r²SCAN+rVV10 predicts that CaTiN2 (P6_3/mmc) has a crystallographic density D_x of 4.23 g/cm3, an energy relative to competing phases of 34 meV per atom and a cohesive energy of the solid of 5.84 eV atom⁻¹.

r2SCAN meta-GGA gives NbH (Cccm) a volume per atom of 10 Å^3/atom.

r2SCAN meta-GGA gives NaLiAs2 (P2_1/c) a crystallographic density D_x of 3.45 g/cm3 and a cohesive energy of the solid of 2.64 eV atom⁻¹.

r2SCAN meta-GGA gives In2SbTe2 (I4/mmm) a formation energy from the elements of -0.3 eV atom⁻¹.

r²SCAN+rVV10, from the Fermi surface predicts that BaSrPt2 (P-6m2) has a ⟨ħω_p⟩ of 1.65 eV.

HSE06 hybrid DFT gives CsAl(CO3)2 (R-3m) (remark: without LO-TO splitting) a maximum zone-center phonon frequency (no LO-TO splitting) of 1502 cm-1.

DFT (PBEsol) predicts that rhodium monoboride (RhB) (P6_3/mmc) has a direction-averaged CLTE (PBEsol, full QHA, T = 300 K) of 7.8 ×10⁻⁶ K⁻¹ and a fraction of the positive thermal expansion canceled by negative-Grüneisen modes at 300 K (PBEsol) of 0.0 %.

r²SCAN+rVV10, for one domain at 0 K gives Er3CuSiS7 (P6_3) an absolute value of the piezoelectric charge constant d_33 along the c axis of 31.7 pC/N.

r²SCAN+rVV10 gives ThReN3 (R-3c) a spectral width of the hyperbolic region of 0.00 eV, a chroma C* of 12, a CIE L* of 61, an a* of -7, a b* component in CIE L*a*b* color space of -10 and a minimum principal-axis plasma energy ħω_p,min of 4.02 eV.

PET-OMat, anharmonic (SCPH), on a structure that the potential relaxed and DFT didn't gives potassium hexafluorocobaltate(III) (K3CoF6) (Fm-3m) (temperature: 300) a static ω_min in the supercell (SCPH, ML potential, T = 300 K) of -45 cm-1, a SCPH static frequency of the lowest cell-doubling phonon at 300 K with an MLIP of -45 cm-1 and a σ^A(300 K) from SCPH using an ML potential of 0.42.

r2SCAN meta-GGA predicts that NaCoSe2 (P-3m1) has an ε(0) of 14.

DFT (PBEsol) gives YCoAlSi (Cmcm) (wavelength: 633, thickness: 10) a minimum principal-axis plasma energy ħω_p,min of 3.47 eV, a reflectivity R(λ = 633 nm) of 45 %, a plasmonic figure of merit −ε′/ε″ at 633 nm of 0.11, a CIE L* of 70, an a* of 4 and a b* component in CIE L*a*b* color space of -4.

DFT (PBEsol) gives Ba3PdGa5 (P-62m) a formation energy from the elements of -0.5 eV atom⁻¹.

r2SCAN meta-GGA gives magnesium metaborate (MgB2O4) (P2_1) a crystallographic density D_x of 3.27 g/cm3, an energy relative to competing phases of 47 meV per atom and a cohesive energy of the solid of 6.35 eV atom⁻¹.

DFT (PBEsol) gives Ca3La(BO3)3 (Ama2) a calculated E_gap of 4.5 eV.

rev-vdW-DF2 predicts that KMgRhF6 (F-43m) (spin polarisation off) has a volume per atom of 14 Å^3/atom.

r²SCAN+U gives Li9Cr2F15 (Cm) a crystallographic density D_x of 3.06 g/cm3 and an energy relative to competing phases of 31 meV per atom.

r2SCAN meta-GGA gives LiMg2In2 (Cmcm) a crystallographic density D_x of 4.40 g/cm3, an energy relative to competing phases of 15 meV per atom, a cohesive energy of the solid of 2.17 eV atom⁻¹ and a density of states at the Fermi level of 0.27 per eV per atom.

r2SCAN meta-GGA predicts that SrPdAsP (Amm2) has a magnetization M of 0.0 μ_B/atom.

In experiments on SrClF (P4/nmm), the volume is 19.74 Å³/atom (diffraction). r2SCAN meta-GGA gives PbFCl-type strontium fluorochloride a volume per atom of 20 Å^3/atom.

r²SCAN+rVV10 gives NbWO2Cl4 (Cm) a crystallographic density D_x of 4.81 g/cm3, an energy relative to competing phases of -14 meV per atom, a cohesive energy of the solid of 5.10 eV atom⁻¹ and a density of states at the Fermi level of 0.18 per eV per atom.

HSE06 hybrid DFT predicts that W3O6(BO3)2 (P1) has a calculated smallest direct band-gap energy E_g,dir of 3.70 eV.

DFT (PBEsol) gives YNiCu4 (P-6m2) a square-wire resistivity ρ (w = 8 nm, T = 300 K) of 16.1 μΩ-cm.

DFT (PBEsol) predicts that YRuAsO (P4/nmm) has a crystallographic density D_x of 7.35 g/cm3 and a density of states at the Fermi level of 0.24 per eV per atom.